Simulation summary

We ran HSE06 on the (010) surface of CdP4 (space group P21/c) (7.7 Å film) (remark: doubtful: the cells may differ in a second way, such as a distortion that only some of them made, so their differences needn't come from the stated change) and found that its calculated band gap is 1.11 eV. Measurements on bulk CdP4 (P21/c) find a band gap of 0.91 eV.
We ran MACE-MPA-0+D3(BJ) (machine-learned potential) on a (001)-oriented surface of S₂Sn (space group Fd-3m) (10.3-Å-thick slab) and found that its surface energy is 0.58 J/m².